Simulation summary

zinc-blende CdTe (F-43m) (+1% biaxial strain in the (001) plane, other dimensions held) was studied in PBE+SOC, where its theoretical energy gap equals 0.39 eV. As measured, unstrained CdTe (F-43m) has a band gap of 1.56 eV (0 K).

Within GFN1-xTB (tight binding), L12 Ni$_3$Si (uniaxially strained by -2.4% along [110], zero transverse strain) is found to have an energy relative to the unstrained structure of 1.564 meV/atom and a σ (uniaxial, tension positive) of -2.309 GPa.

Within GGA-PBEsol, zinc-blende CdSe (-0.8% uniaxial deformation along [001]) is found to have a ν$_{VRH}$ of 0.367, a polycrystalline longitudinal sound velocity of 3.596 km/s, a polycrystalline shear wave velocity of 1.648 km/s and a Debye temperature from elastic constants of 181.7 K. In experiments on unstrained CdSe (P63mc), the Poisson's ratio is 0.37, the longitudinal speed of sound is 3.68 km/s (polycrystal, 295 K, ultrasonic pulse-echo), the transverse speed of sound is 1.59 km/s and the Debye temperature is 180 K.

MgCdAg$_2$ (No. 123) was studied in GGA-PBE (remark: doubtful: the cell and its end members may not have kept one structure), where its MgAg–CdAg mixing energy (Pm$\bar{3}$m endmembers as reference) equals -7.902 meV/atom.